Simulation summary

When ZrSeTe (space group Pm) is calculated with PBE+D3(BJ), the V/N is 27.1 Å³/atom.

We ran r2SCAN+SOC on Li$_{7}$Pb$_{2}$ (space group Cmmm, orthorhombic) and found that its V/N is 18.4 Å³/atom. In the lab, Li7Pb2 (P-3m1) shows a volume of 18.66 Å³/atom (diffraction).

When tetragonal Si$_{2}$W is calculated with PET-OMAD-S (machine-learned potential), the V/N is 13.4 Å³/atom. As measured, it has a volume of 13.48 Å³/atom (diffraction).

When PdPt$_{2}$ (space group P$\bar{3}$m1, trigonal) is calculated with PET-OMat-S (machine-learned potential), the V/N is 15.5 Å³/atom.

When ordered Sn$_{0.25}$Ge$_{0.25}$Si$_{0.5}$O$_{2}$ (space group Pmmm, orthorhombic) is calculated with PBEsol, the V/N is 9.4 Å³/atom.

We ran r2SCAN+rVV10 on ordered WS$_{1.5}$Se$_{0.5}$ (space group P$\bar{3}$m1, trigonal) ((0001) plane strained biaxially by +2.4%) and found that its V/N is 19.4 Å³/atom.

When Hg2BiBr (space group R-3m) (at 2 GPa) is calculated with PBE, the V/N is 29.5 Å³/atom.

We ran PBE on Ba2SrIrO6 (space group Fm-3m) (remark: not the ground state) and found that its V/N is 16.3 Å³/atom. When Ba2SrIrO6 (R-3m) is measured, the volume is 15.63 Å³/atom (298 K, diffraction).

When Y2AlCoO6 (space group P-6m2) is calculated with PBEsol (remark: not the ground state), the V/N is 11.7 Å³/atom.

We ran PBEsol on ordered Sn$_{0.5}$Si$_{0.5}$O$_{2}$ (space group P2$_{1}$, monoclinic) ((001) plane strained biaxially by +3%) and found that its V/N is 18.7 Å³/atom.

When BaTe$_{6}$Zr (space group Amm2, orthorhombic) ((001) plane strained biaxially by +1.5%) is calculated with PBE+D3(BJ), the V/N is 31.1 Å³/atom.

When CoI$_{2}$ (space group P$\bar{3}$m1, trigonal) is calculated with LDA, the V/N is 24.6 Å³/atom.

We ran PET-OMat-S (machine-learned potential) on AsC$_{2}$ClCo$_{4}$ (space group P$\bar{6}$m2, hexagonal) (at p = 2 GPa) and found that its V/N is 10.9 Å³/atom.

We ran PBE on NNb (space group I4$_{1}$md, tetragonal) ((001) plane strained biaxially by -0.75%) and found that its V/N is 10.8 Å³/atom. In experiments on unstrained NNb (Fm-3m), the volume is 10.52 Å³/atom (diffraction).

We ran SevenNet-0 (machine-learned potential) on CrMo$_{3}$N$_{4}$ (space group P2/m, monoclinic) and found that its V/N is 9.8 Å³/atom.

We ran r2SCAN on Pb3ZrSn2O9 (space group Pmm2) (+0.5% biaxial strain in the (001) plane) and found that its V/N is 14.1 Å³/atom.

When Hg4S2SeTe (space group P3m1) (P3m1 order with 40% unlike pairs) is calculated with PET-OMat-S+D3(BJ) (machine-learned potential), the V/N is 29.1 Å³/atom.

We ran MACE-MPA-0 (machine-learned potential) on HfN$_{2}$Nb (space group P4/mmm, tetragonal) and found that its V/N is 11.4 Å³/atom.

When CdI2-type HfSe$_{2}$ is calculated with LDA, the V/N is 23.3 Å³/atom.

When ZrTiN2 (space group R-3m) (+1% biaxial strain in the (0001) plane) is calculated with PBEsol, the V/N is 10.7 Å³/atom.

When BaCoNiO$_{5}$Sr (space group Pmmm, orthorhombic) ((100) plane strained biaxially by -3%) is calculated with SevenNet-l3i5 (machine-learned potential), the V/N is 13.0 Å³/atom.

When CSiTaV (space group R3m, rhombohedral) (at p = 5 GPa) is calculated with PET-OMat-S (machine-learned potential), the V/N is 12.6 Å³/atom.

We ran r2SCAN on B2 IrSc and found that its V/N is 16.7 Å³/atom. Experimentally, it has a volume of 16.48 Å³/atom (diffraction).

We ran PBEsol on La$_{2}$O$_{5}$Ti (space group Pnma, orthorhombic) and found that its V/N is 15.1 Å³/atom. Experimentally, it has a volume of 15.47 Å³/atom (diffraction).